## trigonal Al2Ta4CN (space group P-3m1)
PBEsol results
lowest optical phonon frequency at Γ (imaginary shown as negative): 63.89 1/cm
phonon resistivity ρph perpendicular to c at T = 300 K: 14.06 micro-ohm cm
c-axis ρe-ph at 300 K: 84.12 micro-ohm cm
λep: 0.282
mean free path of electrons at 300 K: 10.54 nm

## GeO2 (space group P21/c)
r2SCAN results
lowest optical phonon frequency at Γ (imaginary shown as negative): 31.91 1/cm
average electronic part of the relative permittivity: 2.740
directionally averaged long-wavelength refractive index: 1.655
experiment: GeO2 (P42/mnm): electronic permittivity 4.1 (in the basal plane); GeO2 (amorphous): refractive index 1.607 (at 589 nm)

## Pb4SnSe3Te2 (space group R3m)
r2SCAN results
lowest optical phonon frequency at Γ (imaginary shown as negative): -37.98 1/cm

## La2AuGe (space group Fm-3m)
HSE06 results
lowest optical phonon frequency at Γ (imaginary shown as negative): 39.09 1/cm